Simulation summary

[DFT (r2SCAN)] CsNaGe₂Br₆ (Pm, No. 6) (remark: doubtful): hole eff. mass (directional harmonic avg.) = 1.976 m_0
[DFT (PBE)] SnGe9 (Imm2), -3% biaxial strain in the (100) plane: E_strained − E_unstrained = 19.16 meV per atom, mean in-plane stress (negative in compression) = -4.178 GPa
[DFT (r2SCAN)] NbCoSn (F4̄3m, No. 216), (001) biaxial strain, ε = -1.5%: atomic volume = 17 Å³/atom; vs experiment: unstrained NbCoSn (F-43m): volume = 17.57 Å³/atom (diffraction)
[DFT (LDA)] AlGaO3 (R3c), -0.5% uniaxial strain along [0001]: computed electronic band gap = 4.2 eV; vs experiment: AlGaO3 (alloy, R-3c): band gap = 6.45 eV (film, XPS energy-loss onset)